Simulation summary

MoTaS2Se2 in P3m1 by PBE+D3(BJ) => formation energy -0.90 eV per atom
hexagonal GST-225 in P-3m1 by optB88-vdW => volume 31.8 Å³ per atom
Al2NP in P3m1 by DFT-PBEsol => shear modulus (Hill average) 55.51 GPa, Young's modulus (Hill average) 143.8 GPa, elastic constant C11 185.8 GPa, elastic constant C12 79.23 GPa, elastic constant C13 70.09 GPa, elastic constant C33 248.7 GPa
Al2GaN3 in I4/mmm by DFT-PBEsol => density 5.287 g/cm³, mean distance to the nearest neighbour 2.027 Å, lattice constant a 2.905 Å, lattice constant c 12.34 Å, mean distance from the Al site to its 6 nearest neighbours 2.049 Å
ordered In0.5Ga0.5N in P3m1, +1.5% biaxial strain in the (11-20) plane by DFT-PBE => strain normal to the (11-20) plane -1.033 %
MoHfO5 in Pmn2_1, +1.2% uniaxial strain along [010] by DFT-PBE => energy relative to the unstrained cell 1.477 meV/atom, uniaxial stress, positive in tension 2.975 GPa
TaNbRu2 in P4/mmm by DFT-PBEsol => formation energy -0.25 eV per atom
fcc niobium metal by DFT-PBE => density of states within about 0.2 eV of the Fermi level 1.534 states/eV per atom, mean Fermi velocity 5.070 10⁵ m/s
ordered GeS0.5Se0.5 in P2_1/m, +0.75% uniaxial strain along [010] by GLLB-SC => electron effective mass 0.27 electron masses
Cu3SbS4 in R3m, at 1.5 GPa by PET-MAD-S 1.6 (machine-learned potential) => volume 19.1 Å³ per atom; vs experiment: Cu3SbS4 (I-42m) at ambient pressure: volume 19.55 Å³/atom (diffraction)
Ga2Se2Te in R3m by LAK => density of states within about 0.2 eV of the Fermi level 0.253 states/eV per atom
ordered Sn0.125Si0.875C in R3m by DFT-PBE (remark: doubtful: the gap is so narrow that the bands may be inverted) => hole mass (harmonic mean over directions) 0.615 m_e